Formula & Symmetry & Case & measured & Method & Remark & Result \\
\hline
zinc-blende ZnS & #216 & at 3 GPa & ZnS (sphalerite, F-43m) at ambient pressure: band gap 3.67 eV & PBE0@PBE & - & computed VBM–CBM gap 4.1 eV \\
MoSTe & - & 2D form, +2% biaxial strain in its plane & - & PET-OMat-S (machine-learned potential) & without LO-TO splitting & highest Γ-point phonon frequency 401 1/cm \\
Se3Cl2 & P21/c & +2.4% uniaxial strain along [100] & - & r2SCAN+D3(BJ) & - & E$_{strain}$ 0.782 meV atom⁻¹; uniaxial stress (tension positive) 0.477 GPa \\
trilithium nitride & #191 & +1.5% biaxial strain in the (10-10) plane & unstrained Li3N (P6/mmm): volume 11.36 Å³/atom (diffraction) & PET-MAD-S 1.6 (machine-learned potential) & - & cell volume per atom 11 Å³ per atom \\
NbMoCN & #156 & - & - & DFT (PBE) & - & lattice parameter along the a axis 2.934 Å; length of lattice vector c 5.785 Å; density 8.273 g/cm^3; mean nearest-neighbour (NN) spacing 2.207 Å; shortest bond length from Mo to its first coordination sphere 2.183 Å; longest Mo bond length in the first coordination shell 2.234 Å \\
Mg2SnSiO6 & R3 & +1.5% uniaxial strain along [0001] & - & DFT (PBEsol) & - & lattice parameter along the a axis 5.032 Å; length of lattice vector c 13.83 Å; density 4.787 g/cm^3; mean nearest-neighbour (NN) spacing 1.886 Å; shortest bond length from Sn to its first coordination sphere 2.025 Å; longest Sn bond length in the first coordination shell 2.119 Å \\
zirconium(IV) silicate & #88 & on the lattice of ZrGeO4 & - & DFT (PBEsol) & - & mean nearest-neighbour (NN) spacing 1.770 Å; ⟨d$_{NN}$⟩ (Si site, 4-fold coordination) 1.685 Å \\
GeSi$_3$O$_8$ & #5 & +0.8% uniaxial strain along [010] & - & DFT (PBEsol) & - & electron effective mass m* 0.60 m_e \\
LiInTe2 & I4/mcm & - & LiInTe2 (chalcopyrite, I-42d): band gap 1.46 eV & GW (G0W0 from PBE) & - & computed VBM–CBM gap 1.1 eV \\
hexagonal close-packed metallic silver & - & -2% biaxial strain in the (0001) plane & - & PET-OMat-S (machine-learned potential) & - & E$_{strain}$ 6.419 meV atom⁻¹; average in-plane stress (tensile positive) -3.193 GPa \\
Mg3SeTe2 & P3m1 & - & - & DFT (PBE) & - & electron effective mass m* 0.19 m_e \\
Ba$_2$ZrPbO$_6$ & #87 & +1.6% biaxial strain in the (001) plane & - & DFT (PBEsol) & without LO-TO splitting & highest Γ-point phonon frequency 709 1/cm \\